DFT results

1. nitratine (NaNO3) (space group R-3c): DFT-PBE shear modulus G 12.8 GPa, E-modulus 33 GPa; vs experiment: shear modulus = 12 GPa (nitratine, single crystal, 298 K, isotropic average)
2. Mg2In2O5 (space group Cmcm): DFT-r2SCAN shear modulus G 73 GPa, E-modulus 190 GPa
3. AgBiOS (space group P4/nmm): r2SCAN+rVV10 shear modulus G 38 GPa, E-modulus 101 GPa
4. ReMnB (space group Pnma): DFT-PBE shear modulus G 165 GPa, E-modulus 421 GPa
5. Zr2Ir6B (space group Fm-3m): DFT-PBE shear modulus G 142.8 GPa, E-modulus 365 GPa
6. Ca2Ni3B6 (space group Cmmm): DFT-PBE shear modulus G 115 GPa, E-modulus 276 GPa
7. YMo4C4 (space group I4/m), no spin: DFT-r2SCAN shear modulus G 93 GPa, E-modulus 243 GPa
8. cubic dimagnesium silicide: DFT-r2SCAN shear modulus G 51 GPa, E-modulus 119 GPa; vs experiment: shear modulus = 47.6 GPa (single crystal, isotropic average of measured single-crystal elastic constants), Young's modulus = 120 GPa (antifluorite)
9. KIrPtAs2 (space group I-4m2), no spin: DFT-r2SCAN shear modulus G 33 GPa, E-modulus 82 GPa
10. Be3B2O6 (space group C2): DFT-r2SCAN shear modulus G 163 GPa, E-modulus 393 GPa
11. InSb (indium monoantimonide): DFT-r2SCAN shear modulus G 23 GPa, E-modulus 58 GPa; vs experiment: shear modulus = 22.1 GPa (isotropic average of measured elastic constants), Young's modulus = 61.9 GPa (zincblende, isotropic polycrystal average)
12. Ta6CN2 (space group P-3m1): DFT-r2SCAN shear modulus G 125.5 GPa, E-modulus 328 GPa
13. BaGe7P12 (space group R-3): r2SCAN+rVV10 shear modulus G 39 GPa, E-modulus 94 GPa
14. CuO (copper monoxide) (space group I4/mmm): DFT-PBE shear modulus G 33 GPa, E-modulus 87 GPa; vs experiment: CuO (C2/c): shear modulus = 47 GPa (polycrystal, measured elastic data extrapolated to full density), Young's modulus = 125 GPa (polycrystal, measured elastic data extrapolated to full density)
15. Ti2BeGe2 (space group P4/mbm): DFT-r2SCAN shear modulus G 48 GPa, E-modulus 129 GPa
16. KZnGaAs2 (space group P3m1): DFT-r2SCAN shear modulus G 27 GPa, E-modulus 67 GPa